Simulation summary

Formula	Space group	Case	Method	Remark	Result	experiment
Na3MoO3F3	R3	neutral F vacancy, 30-atom cell, from the pure elements	HSE06	-	formation energy 5.2 eV	-
Sc3Pd2Zn	-	(110) film, about 9 Å thick	r2SCAN	-	E_vac − EF 3.6 eV	-
IrBi2O6	Pc	substitutional tin on the bismuth site (SnBi) (site 2 of 2), 25% Sn	LDA	-	DOS within ~0.4 eV of EF 0.430 states/eV per atom	-
Rb2ThAg2Se4	C2/m	neutral selenium-on-silver antisite (SeAg), 27-atom cell	r2SCAN+D3(BJ)-ATM	-	calculated width of the largest electronic gap close to EF 1.584 eV; calculated energy gap between occupied and unoccupied states 0.000 eV	-
CaWO4	C2/c	Zr substituting for Ca, 1 in 4	r2SCAN	-	a 7.546 angstrom; cell parameter along the b axis 11.02 angstrom; unit-cell edge length c 5.266 angstrom; mean dopant–neighbour distance over the 8 closest atoms 2.247 angstrom; change in average atomic volume -7.032 %	-
Nb4Ga2BC	P-31m	-	revTPSS	doubtful: it includes the strain energy of another functional's geometry	E_f -0.6 eV atom⁻¹	-
Ca2NF (calcium nitride fluoride)	Fd-3m	-	PET-MAD-S 1.6 (machine-learned potential)	-	VRH shear modulus G 51.85 GPa; Young's modulus (Voigt–Reuss–Hill average) 125.8 GPa; C11 130.4 GPa; C12 44.65 GPa; C44 58.88 GPa; ν_VRH 0.214	-
DyCuOSe	P4/nmm	-	r2SCAN	not the ground state	largest on-site spin moment 4.787 Bohr magnetons	-
Fe3RhSb8	P2/m	neutral missing iron atom (VFe) (site 1 of 2), 24-atom cell, from the pure elements	PET-OMat-S (machine-learned potential)	-	formation energy 1.0 eV	-
HfTiSi	Pnma	neutral missing silicon atom (VSi), 24-atom cell	TM	-	DOS within ~0.4 eV of EF 0.972 states/eV per atom	-
YCo2Ga2	I4/mmm	(100) slab, 8.0 Å film	HSEsol	-	E_vac − EF 4.2 eV	-
FeAs2O	Pmc21	neutral missing arsenic atom (VAs) (4-fold site), 32-atom cell	r2SCAN+rVV10	-	calculated energy gap between occupied and unoccupied states 0.000 eV	-
CaY2Se4	Imma	-	MS1	-	electron effective mass 0.42 m_0	-
CsAuTeSe2	C2/c	(001) slab, 10.9 Å film	HSE06	-	calculated minimum direct band gap 2.326 eV	-
α-GeSe	Pnma	Rh substituting for Ge, 1 in 16	HSE06	doubtful	calculated width of the largest electronic gap close to EF 0.728 eV	undoped GeSe (Pnma): band gap 1.0 eV (single crystal, optical absorption)
MnFe2Pt8	C2/m	(100) surface, 13.3 Å film	vdW-DF2	-	E_vac − EF 5.0 eV	-